Computed values

formula	space group	case	functional	remark	result	experiment
C2H2N2O	#62	-	evGW0@r²SCAN	-	theoretical minimum direct band gap 8.011 eV	-
AgCdHgBSe4	#82	+2% uniaxial deformation along [100]	evGW0@r²SCAN	-	theoretical minimum direct band gap 0.662 eV	-
Li4TeO5	#87	-	HSE06 hybrid DFT	-	theoretical minimum direct band gap 4.857 eV	-
gamma-TaNO	-	[100]–[010] shear strain: +2.25%	DFT (PBEsol)	-	theoretical minimum direct band gap 2.403 eV	unstrained TaNO (C2/m): smallest direct gap = 2.59 eV (powder, optical)
Sc3BN4	#44	-	DFT (PBEsol)	-	theoretical minimum direct band gap 1.807 eV	-
orthorhombic SnSe	#62	[100]–[010] shear strain: +2.4%	HSE06 hybrid DFT	-	theoretical minimum direct band gap 1.413 eV; optical transition energy (median) 3.445 eV	unstrained SnSe (orthorhombic, Pnma): smallest direct gap = 1.2 eV (300 K)
Sr2NiPdSe4	#12	-	evGW@r²SCAN	-	theoretical minimum direct band gap 0.698 eV	-
ZnS	#156	-	HSE06 hybrid DFT	-	theoretical minimum direct band gap 3.396 eV	ZnS (sphalerite, F-43m): band gap = 3.8 eV (p-type)
Cs2Hg2Br2I3Cl	Pm	+1.6% uniaxial strain along [001], other dimensions held	RS-DDH	doubtful: the cell may not be fully relaxed	theoretical minimum direct band gap 4.059 eV	-
wurtzite GaAs	-	[0001]–[1-100] shear strain: +5.4%	TPSSh	-	theoretical minimum direct band gap 1.053 eV; optical transition energy (median) 4.381 eV	unstrained GaAs (sphalerite, F-43m): band gap = 1.43 eV (at Γ)
KYHfTiO6	#216	-	PBE0	-	theoretical minimum direct band gap 4.519 eV	-
Xe	#229	-	DSH	-	theoretical minimum direct band gap 10.27 eV	Xe (Fm-3m): optical gap = 8.37 eV (n=1 exciton in vacuum-ultraviolet absorption)
Al6N2P3As	#8	-	DFT-LDA	-	theoretical minimum direct band gap 0.356 eV	-
InAl3P2SbAs	#8	-	DFT-LDA	-	theoretical minimum direct band gap 0.814 eV	-
ordered Cd0.75Hg0.25S	#160	-	r2SCAN meta-GGA	-	theoretical minimum direct band gap 0.864 eV	-
tetragonal BaWO4	-	[001]–[110] shear strain: +4.5%	HSE06 hybrid DFT	-	theoretical minimum direct band gap 6.372 eV; total energy per atom referenced to zero strain 2.972 meV per atom; shear component of the stress tensor 1.215 GPa	-
ordered Mg0.5Hg0.5S	#11	-	DFT-LDA	-	theoretical minimum direct band gap 1.116 eV	-
MoTe2	#187	-	HSEsol	-	theoretical minimum direct band gap 1.425 eV	MoTe2 (P63/mmc): smallest direct gap = 1.06 eV (spectroscopic ellipsometry)
C2H6Br2SSe	#14	under 1.5 GPa	rev-vdW-DF2	-	theoretical minimum direct band gap 2.209 eV	-
MgHgZn2O4	#121	-	TM	-	theoretical minimum direct band gap 0.264 eV	-
GeH2ClI	#33	under 6 GPa	rVV10	-	theoretical minimum direct band gap 2.643 eV	-
C20H17N3O3	#1	under 0.5 GPa	CAM-B3LYP	-	theoretical minimum direct band gap 6.933 eV	-
PbFBr	#63	-	r²SCAN+rVV10	-	theoretical minimum direct band gap 3.337 eV	-
InSe	#58	-	HSE06 hybrid DFT	-	theoretical minimum direct band gap 1.747 eV; optical transition energy (median) 3.834 eV	InSe (layered): smallest direct gap = 1.42 eV (optical)